Computed values

Calculations on cubic BaTiO3 (+1.5% uniaxial strain along [001]) with rigid-ion Morse (force field) yield a V/N of 12.9 Å3/atom. Experiment gives unstrained BaTiO3 (Pm-3m) a volume of 12.87 Å³/atom (diffraction). Calculations on LiAsO2 (P4mm) (on the lattice of LiSbO2) with SCAN yield a calculated E_gap of 1.27 eV. Calculations on orthorhombic IrNi2Si6 (Immm, no. 71) with PBEsol+SOC yield an electronic density of states near the Fermi level (within about 0.2 eV) of 0.161 states/eV per atom. Calculations on rhombohedral PbBi (R-3m, no. 166) with DFT-PBE yield a calculated density of 10.75 g/cm³, an average nearest-neighbour interatomic distance of 3.555 Å, a lattice parameter along the a axis of 3.555 Å, a unit-cell parameter c of 17.62 Å and a minimum distance from Pb to any other atom of 3.555 Å. With r2SCAN+rVV10, we obtain for trigonal ordered WZrSe3.5Te0.5 (P3m1, no. 156) an electronic density of states near the Fermi level (within about 0.4 eV) of 0.264 states/eV per atom. Calculations on a sheet of PdTa2S3Se3 (+4.8% uniaxial strain in its plane, at right angles to a shortest lattice vector) with MACE-MPA-0 (machine-learned potential) yield a strain-induced change in total energy of 20.24 meV atom⁻¹ and a 2D uniaxial stress σ (positive in tension) of 3.776 N/m. With HSE06@PBE, we obtain for tetragonal HfS2 (P42/nmc, no. 137) a calculated minimum direct band gap of 1.737 eV. Calculations on HgMgSeTe (P4/mmm) with DFT-PBE yield an electronic density of states near the Fermi level (within about 0.2 eV) of 0.282 states/eV per atom and a ⟨v_F⟩ of 7.065 10⁵ m/s. With PET-MAD-S 1.6 (machine-learned potential), we obtain for zinc-blende CdSe (F-43m, no. 216) an energy relative to wurtzite of -0.02 meV atom⁻¹. With DFT-PBEsol, we obtain for Zr4C3N (R-3m) (-0.75% biaxial strain in the (0001) plane) an electronic density of states near the Fermi level (within about 0.2 eV) of 0.176 states/eV per atom, a strain-induced change in total energy of 2.513 meV atom⁻¹ and an avg. in-plane stress (+ = tension) of -4.074 GPa. With EAM (force field), we obtain for cubic Fe5Co3 (Im-3m, no. 229) (+1.5% biaxial strain in the (111) plane) a V/N of 11.7 Å3/atom. Calculations on rhombohedral LuBiAl2O6 (R3, no. 146) with DFT-PBE yield an electron band mass of 0.46 m₀.